First-principles data

- tetragonal Hf3Ba4O10 (I4/mmm): DD-RSH-CAM with spin-orbit coupling theoretical bandgap 6.4 eV
- InSnTe (R-3m): HSE06 hybrid DFT theoretical bandgap 0.3 eV
- tetragonal Pd2CaAs2 (I4/mmm): r2SCAN meta-GGA theoretical bandgap 0.0 eV [experiment: band gap = 0 eV (ThCr2Si2 type, collapsed tetragonal, a metal, no gap)]
- rucklidgeite (Bi2PbTe4) (R-3m): HSE06 hybrid DFT theoretical bandgap 0.8 eV [experiment: band gap = 0.23 eV (an indirect gap, at 17 K, by angle-resolved photoemission, on a single crystal)]
- monoclinic BaBF5 (P21/m): HSE06 hybrid DFT theoretical bandgap 10.0 eV
- rhombohedral ZrHgS2 (R-3m): rev-vdW-DF2 theoretical bandgap 0.2 eV
- monoclinic NiDy2Si2 (C2/m): r2SCAN meta-GGA (remark: 4f levels left out) theoretical bandgap 0.0 eV
- 3R-CuYO2: DD-RSH-CAM with spin-orbit coupling theoretical bandgap 5.0 eV [experiment: CuYO2 (phase not stated): optical gap = 3.5 eV]